Simulation summary

[r²SCAN+U] orthorhombic Ba4La2Fe3GaO12F2 [Pmma, orthorhombic]: crystallographic density Dx = 6.32 g/cm^3, E_compound − E_competing phases = 20 meV/atom
[r²SCAN+rVV10] cubic Cs6WO4TeF2 [F-43m, cubic]: mean atomic volume = 30.6 A^3/atom
[r²SCAN+rVV10] rhombohedral NaPa3O8 [R-3m, rhombohedral]: E_f = -3.65 eV/atom
[derived from HSE06, and from the study of doping limits (r²SCAN, against HSE06's band edges)] RhTaO4 [P2]: energy span from the hole-doping limit to the electron-doping limit = 0.38 eV
[DFT (r2SCAN)] cubic CaPd3S4 [Pm-3n, cubic]: crystallographic density Dx = 5.48 g/cm^3, E_compound − E_competing phases = 31 meV/atom, atomization energy per atom = 4.21 eV/atom, DOS at EF = 0.04 per eV per atom
[DFT (r2SCAN)] BaRhPdInSn [P4/nmm], (101) surface: E_surf = 0.89 J/m2
[DFT (r2SCAN)] orthorhombic Rh2GeSb [Pmc21, orthorhombic]: E_f = -0.55 eV/atom
[DFT (r2SCAN)] orthorhombic MoGaSi [Fdd2, orthorhombic]: shear modulus = 118 GPa, Young's modulus E = 293 GPa
[DFT (r2SCAN)] NiZr2Te4 [C2/m]: E_f = -0.92 eV/atom
[hybrid DFT (HSE06)] orthorhombic BaY2O4 [Pnma, orthorhombic]: calculated E_gap = 4.86 eV
[DFT (r2SCAN)] LaSc4GeN3 [Cmcm]: crystallographic density Dx = 4.90 g/cm^3, atomization energy per atom = 5.95 eV/atom, DOS at EF = 0.329 per eV per atom
[RPBE] (001)-oriented tetragonal Ta32GaSe7 surface [P4mm, tetragonal], slab: large: RPBE adsorption energy of H = 0.13 eV, RPBE adsorption energy of N = 0.67 eV, RPBE adsorption energy difference E_ads(H) − E_ads(N) = -0.54 eV
[r²SCAN+rVV10, against HSE06's band edges] tetragonal CuBe2GaTe4 [I-4, tetragonal], H in an interstitial position: trap depth of the deepest defect level, relative to the nearest band edge = 0.75 eV, donor level below the CBM = 0.86 eV, acceptor transition level relative to the valence band maximum = 0.75 eV, formation energy of H_i⁺ at the VBM = 1.34 eV
[DFT (r2SCAN)] spinel CuNi2S4: total magnetic moment per atom = 0.14 μB/atom
[hybrid DFT (HSE06)] HgSCl [P-3m1]: calculated Eg (direct) = 1.54 eV
[DFT (r2SCAN)] trigonal Li2InTe2 [P-3m1, trigonal]: mean atomic volume = 26.3 A^3/atom
[DFT (r2SCAN)] orthorhombic CaMgS2 [Pmma, orthorhombic]: total magnetic moment per atom = 0.00 μB/atom
[r²SCAN+rVV10] orthorhombic Zn2InGa2As3Te2 [Imm2, orthorhombic]: E_f = -0.43 eV/atom
[r²SCAN+rVV10] monoclinic V2O5 [C2/m, monoclinic]: E_f = -2.46 eV/atom [lab value: V2O5 (Pmmn): formation enthalpy = -373 kcal/mol (298 K)]
[r²SCAN+U] trigonal NiTa2O6 [P321, trigonal] (remark: the magnetic order is undecided): largest atom-resolved magnetic moment = 1.69 μ_B, μ_0M_s = 0.08 T, energy by which FM order is favored over the best competing order = -1 meV per magnetic atom [lab value: NiTa2O6 (P42/mnm): ordered moment = 1.6 μB (for Ni, 1.5 K, neutron powder diffraction)]
[hybrid DFT (HSE06)] BeCN2 [I-4m2]: mean atomic volume = 9.5 A^3/atom
[the study of a defect (r²SCAN+rVV10, against HSE06's band edges)] hexagonal BAs [P63mc, hexagonal], H in an interstitial position: defect formation energy for a midgap Fermi level, minimized over the allowed atomic chemical potentials = 3.03 eV
[DFT (r2SCAN)] monoclinic Cs2BeAlTiO4(AsO4) [Pc, monoclinic]: incompressibility = 47 GPa
[DFT (r2SCAN)] triclinic LuY2CuO6 [P-1, triclinic]: calculated E_gap = 0.80 eV
[DFT (r2SCAN)] tetragonal Lu6Zr21C26 [I4mm, tetragonal]: largest atom-resolved magnetic moment = 0.02 μ_B, μ_0M_s = 0.01 T, spin polarization ratio at the Fermi energy (absolute value) = 10 %
[r²SCAN+rVV10] (10-11)-oriented trigonal GaAlSe3 surface [P31c, trigonal] (remark: may be polar): E_surf = 0.63 J/m2
[DFT (r2SCAN)] orthorhombic Ru2Si3 [Pca21, orthorhombic]: E_f = -0.60 eV/atom
[hybrid DFT (HSE06)] orthorhombic Ni3InBi [Pnma, orthorhombic]: E_f = -0.09 eV/atom
[DFT (r2SCAN)] monoclinic BaTb2O4 [P21/m, monoclinic]: shear modulus = 61 GPa, Young's modulus E = 157 GPa
[hybrid DFT (HSE06)] monoclinic Cu2Mo4O13 [P2/c, monoclinic]: calculated E_gap = 2.07 eV
[DFT (r2SCAN)] monoclinic K2Zn2ZrOS4 [C2/m, monoclinic]: crystallographic density Dx = 3.50 g/cm^3, atomization energy per atom = 4.03 eV/atom
[DFT (r2SCAN)] tetragonal Sc8RuPd5CuHg [P4/nmm, tetragonal]: mean atomic volume = 18.0 A^3/atom